{"compound": "SnGeO2", "space_group": "P4/nmm", "method": "rev-vdW-DF2", "remark": "without LO-TO splitting", "maximum zone-center phonon frequency (no LO-TO splitting) [cm⁻¹]": 523}
{"compound": "Co₂Fe₃", "space_group": "#12", "method": "EAM (force field)", "remark": "without LO-TO splitting", "maximum zone-center phonon frequency (no LO-TO splitting) [cm⁻¹]": 305}
{"compound": "O₄SiZr", "space_group": "#65", "method": "GGA-PBE", "remark": "without LO-TO splitting", "maximum zone-center phonon frequency (no LO-TO splitting) [cm⁻¹]": 813, "experiment": "O4SiZr (zircon, tetragonal, I41/amd): highest zone-centre phonon 1008 cm⁻¹ (Raman spectroscopy)"}
{"compound": "AlAsGaN", "space_group": "#25", "method": "GGA-PBEsol", "remark": "without LO-TO splitting", "maximum zone-center phonon frequency (no LO-TO splitting) [cm⁻¹]": 581}
{"compound": "Al₃As₂BP₂", "space_group": "#156", "method": "GFN1-xTB (tight binding)", "remark": "without LO-TO splitting", "maximum zone-center phonon frequency (no LO-TO splitting) [cm⁻¹]": 607}
{"compound": "AlGaS₃", "space_group": "#148", "method": "LDA", "remark": "without LO-TO splitting", "maximum zone-center phonon frequency (no LO-TO splitting) [cm⁻¹]": 412}
{"compound": "Cu₂In₂S₃Se", "space_group": "#5", "method": "GGA-PBEsol", "remark": "without LO-TO splitting", "maximum zone-center phonon frequency (no LO-TO splitting) [cm⁻¹]": 310}
{"compound": "AgPb", "space_group": "#221", "method": "EAM (force field)", "remark": "without LO-TO splitting", "maximum zone-center phonon frequency (no LO-TO splitting) [cm⁻¹]": 105}
{"compound": "Mg₂O₃Zn", "space_group": "#164", "system": "uniaxial [0001] strain of -1.5%, laterally clamped", "method": "GGA-PBEsol", "remark": "without LO-TO splitting", "maximum zone-center phonon frequency (no LO-TO splitting) [cm⁻¹]": 624}
{"compound": "C₄TaTi₃", "space_group": "#215", "method": "GFN1-xTB (tight binding)", "remark": "without LO-TO splitting", "maximum zone-center phonon frequency (no LO-TO splitting) [cm⁻¹]": 715}
{"compound": "CuPt-ordered GaP₀.₅As₀.₅", "space_group": "#160", "method": "GFN1-xTB (tight binding)", "remark": "without LO-TO splitting", "maximum zone-center phonon frequency (no LO-TO splitting) [cm⁻¹]": 303}
{"compound": "SeTeW", "system": "freestanding sheet", "method": "rev-vdW-DF2", "remark": "without LO-TO splitting", "maximum zone-center phonon frequency (no LO-TO splitting) [cm⁻¹]": 274}
{"compound": "ordered Hf₀.₅Zr₀.₅N", "space_group": "#123", "method": "GGA-PBEsol", "remark": "without LO-TO splitting", "maximum zone-center phonon frequency (no LO-TO splitting) [cm⁻¹]": 526}
{"compound": "AgFe₂InTe₄", "space_group": "#121", "method": "MACE-MPA-0 (machine-learned potential)", "remark": "without LO-TO splitting", "maximum zone-center phonon frequency (no LO-TO splitting) [cm⁻¹]": 194}
{"compound": "Be₄CdS₅", "space_group": "#119", "method": "SevenNet-0 (machine-learned potential)", "remark": "without LO-TO splitting", "maximum zone-center phonon frequency (no LO-TO splitting) [cm⁻¹]": 597}
{"compound": "Ag3Al", "space_group": "Fm-3m", "method": "MACE-MPA-0 (machine-learned potential)", "remark": "without LO-TO splitting", "maximum zone-center phonon frequency (no LO-TO splitting) [cm⁻¹]": 192}
{"compound": "vacancy-ordered double perovskite Cl₆Cs₂Pt", "space_group": "#225", "system": "uniaxial [111] strain of +1%, laterally clamped", "method": "GGA-PBEsol", "remark": "without LO-TO splitting", "maximum zone-center phonon frequency (no LO-TO splitting) [cm⁻¹]": 333, "experiment": "unstrained Cl6Cs2Pt (Fm-3m): highest zone-centre phonon 338.9 cm⁻¹ (low-temperature Raman)"}
{"compound": "dhcp Mg", "space_group": "#194", "method": "CHGNet 0.3.0 (machine-learned potential)", "remark": "without LO-TO splitting", "maximum zone-center phonon frequency (no LO-TO splitting) [cm⁻¹]": 168, "experiment": "Mg (hcp, P63/mmc): highest zone-centre phonon 7.23 THz (290 K, Γ3+ mode, from force-constant fit to measured phonon data)"}
{"compound": "AlNbO₄", "space_group": "#30", "system": "biaxially strained by -2.25% in the (100) plane", "method": "AM05", "remark": "without LO-TO splitting", "maximum zone-center phonon frequency (no LO-TO splitting) [cm⁻¹]": 906}
{"compound": "BiLaO₆Ru₂", "space_group": "#155", "method": "PET-OMat-S (machine-learned potential)", "remark": "without LO-TO splitting", "maximum zone-center phonon frequency (no LO-TO splitting) [cm⁻¹]": 545}
{"compound": "CuLaMo₂O₆", "space_group": "#123", "method": "GGA-PBE", "remark": "without LO-TO splitting", "maximum zone-center phonon frequency (no LO-TO splitting) [cm⁻¹]": 648}
{"compound": "Cr₃Fe₃Ir₂", "space_group": "#187", "method": "SevenNet-l3i5 (machine-learned potential)", "remark": "without LO-TO splitting", "maximum zone-center phonon frequency (no LO-TO splitting) [cm⁻¹]": 269}
{"compound": "Ba₂NbO₆Y", "space_group": "#225", "method": "GGA-PBE", "remark": "without LO-TO splitting", "maximum zone-center phonon frequency (no LO-TO splitting) [cm⁻¹]": 777, "experiment": "highest zone-centre phonon 806 cm⁻¹ (powder, Raman)"}
{"compound": "C₂SiTi", "space_group": "#186", "system": "at the lattice parameters of HfSiC₂", "method": "GGA-PBE", "remark": "without LO-TO splitting", "maximum zone-center phonon frequency (no LO-TO splitting) [cm⁻¹]": 671}
{"compound": "rock-salt LaSb", "space_group": "#225", "method": "GGA-PBE", "remark": "without LO-TO splitting", "maximum zone-center phonon frequency (no LO-TO splitting) [cm⁻¹]": 123}
{"compound": "InP", "space_group": "#205", "system": "at the lattice parameters of InAs", "method": "r²SCAN", "remark": "without LO-TO splitting", "maximum zone-center phonon frequency (no LO-TO splitting) [cm⁻¹]": 291, "experiment": "unstrained InP (zincblende, F-43m): highest zone-centre phonon 308.2 cm⁻¹ (4.2 K, quoted from earlier work)"}
{"compound": "InSeTeTl", "space_group": "#46", "method": "GGA-PBEsol", "remark": "without LO-TO splitting", "maximum zone-center phonon frequency (no LO-TO splitting) [cm⁻¹]": 213}
{"compound": "InAl2Sb3", "space_group": "P3m1", "system": "at 4.5 GPa", "method": "LDA", "remark": "without LO-TO splitting", "maximum zone-center phonon frequency (no LO-TO splitting) [cm⁻¹]": 352}
{"compound": "BrPSc₂", "space_group": "#123", "system": "at 8 GPa", "method": "GGA-PBEsol", "remark": "without LO-TO splitting", "maximum zone-center phonon frequency (no LO-TO splitting) [cm⁻¹]": 261}
{"compound": "wurtzite CdS", "space_group": "#186", "method": "r2SCAN+D4", "remark": "without LO-TO splitting", "maximum zone-center phonon frequency (no LO-TO splitting) [cm⁻¹]": 300, "experiment": "CdS (F-43m): highest zone-centre phonon 246 cm⁻¹ (film, 4.1 nm, 100 K, in situ resonant Raman)"}
{"compound": "hexagonal-diamond Ge", "system": "biaxially strained by +2.4% in the (0001) plane", "method": "PET-MAD-S 1.6 (machine-learned potential)", "remark": "without LO-TO splitting", "maximum zone-center phonon frequency (no LO-TO splitting) [cm⁻¹]": 283, "experiment": "unstrained Ge (4-layer polytype, P63/mmc): highest zone-centre phonon 299 cm⁻¹ (powder, Raman)"}
{"compound": "CsPbCl2Br", "space_group": "P4/mmm", "method": "GGA-PBEsol", "remark": "without LO-TO splitting", "maximum zone-center phonon frequency (no LO-TO splitting) [cm⁻¹]": 126}